Computed values

Q: What does PBEsol give for BeAg2SiSe4 (I-4)?
A: The volume per atom is 21.8 Å^3/atom.

Q: What does r2SCAN give for BaSr3Rh2H10 (Pmm2)?
A: The volume per atom is 14.4 Å^3/atom.

Q: What does MEAM (force field) give for Ni2MnFe (P4/mmm)?
A: The volume per atom is 11.6 Å^3/atom.

Task: estimate the MACE-MPA-0 (machine-learned potential) result for Mn6FeCo3Ge6 (#149).
Answer: volume per atom 12.9 Å^3/atom

Task: estimate the PBEsol result for Ca2BiSb (#160).
Answer: volume per atom 32.8 Å^3/atom

Q: What does PET-MAD-S 1.6+D3(BJ) (machine-learned potential) give for Rb2ZrCl4Br2 (#87)?
A: The volume per atom is 30.3 Å^3/atom.

Q: What does SevenNet-0 (machine-learned potential) give for Ba6ScAl3O12 (Amm2)?
A: The volume per atom is 15.7 Å^3/atom.

Q: What does HSE06 give for Sr2NF (#227)?
A: The volume per atom is 18.9 Å^3/atom.

Task: estimate the PBEsol result for SrSn2As2 (R-3m).
Answer: volume per atom 27.1 Å^3/atom
Experimentally, it has a volume of 27.27 Å³/atom (diffraction).

Q: What does SevenNet-0 (machine-learned potential) give for Ac4Cd4As3PO4 (#107)?
A: The volume per atom is 22.2 Å^3/atom.

Q: What does r2SCAN+D3(BJ) give for SrV2O6 (#12)?
A: The volume per atom is 12.8 Å^3/atom.
In the lab, SrV2O6 (Pnma) shows a volume of 12.49 Å³/atom (diffraction).

Task: estimate the r2SCAN+D3(BJ)-ATM result for Sr2CdAs2 (#36).
Answer: volume per atom 28.5 Å^3/atom
When Sr2CdAs2 (Cmc21) is measured, the volume is 28.52 Å³/atom (150 K, diffraction).